With MACE-MPA-0 (machine-learned potential), we obtain for NaCl-type YSb (fixed YBi cell) a shear modulus (Hill average) of 31.42 GPa, a Young's modulus (Hill average) of 76.80 GPa, an elastic constant C11 of 104.9 GPa, an elastic constant C12 of 16.62 GPa, an elastic constant C44 of 24.96 GPa and a Poisson's ratio (Hill average) of 0.222. With GW (G0W0@PBE), we obtain for zinc-blende SiC (biaxial ε∥ = +3%, (111) plane) a calculated band gap of 2.03 eV. As measured, unstrained SiC (3C, F-43m) has a band gap of 2.2 eV (bulk). With PET-MAD-S 1.6 (machine-learned potential), we obtain for Si2CN4 in Aea2 (+1.2% biaxial strain in the (001) plane) an energy relative to the unstrained cell of 4.758 meV/atom and a mean in-plane stress, positive in tension of 4.821 GPa. With PBEsol, we obtain for CsAu3Se2 in P-3m1, trigonal a mean electron effective mass of 0.33 electron masses. Calculations on ScGe2InTe5 in P3m1, trigonal with r2SCAN (remark: doubtful: it includes the strain energy of another functional's geometry) yield a formation energy of -0.49 eV per atom. Calculations on Na4IrO4 in I4/m with PBEsol (remark: without LO-TO splitting) yield a highest zone-center phonon frequency of 706 cm⁻¹. With RPBE, we obtain for MnCoB2 in Pmn21, orthorhombic a net magnetic moment of 0.47 μB per atom. When Co0.5Mn0.5B (alloy, Pnma) is measured, the saturation moment per atom is 0.4245 μB (VSM). With LDA, we obtain for In2Al4As4BiP in P3m1, trigonal (under 1.5 GPa pressure) a density of states within about 0.4 eV of the Fermi level of 0.154 states/eV per atom.